Crystal	Space group	System	Theory	Result	expt.
cubic TiRuAl<sub>2</sub>	F-43m, #216	+0.75% isotropic strain within the (111) plane	MVS	hole mass (harmonic mean over directions) 0.615 m_e	-
tetragonal FeNi<sub>4</sub>Zn<sub>3</sub>	P4/mmm, #123	-1% isotropic strain within the (001) plane	PBEsol	magnetic moment 0.40 μB per atom	-
rhombohedral Hg<sub>6</sub>Cu	R-3m, #166	-	AM05	formation energy 0.12 eV per atom	-
hexagonal Ba<sub>2</sub>PtCuSb<sub>2</sub>	P-6m2, #187	+3% equibiaxial strain in (0001), other strain components zero	LDA	density of states within about 0.2 eV of the Fermi level 0.539 states/eV per atom	-
rhombohedral Rb<sub>2</sub>K<sub>2</sub>CdP<sub>2</sub>	R-3m, #166	-	HSE06	computed band gap 1.38 eV	-
laitakarite (Bi4Se3)	R-3m	+2.4% uniaxial strain along [11-20]	rVV10	volume 32.1 Å³ per atom	unstrained Bi4Se3 (R-3m): volume 30.08 Å³/atom (diffraction)
AlIn5P4Sb2	Cm	-	HSE12s	computed smallest direct gap 0.640 eV	-
rhombohedral Pb<sub>4</sub>GeS<sub>2</sub>Se<sub>3</sub>	R-3m, #166	-1% isotropic strain within the (11-20) plane	r2SCAN+rVV10	computed band gap 0.35 eV	-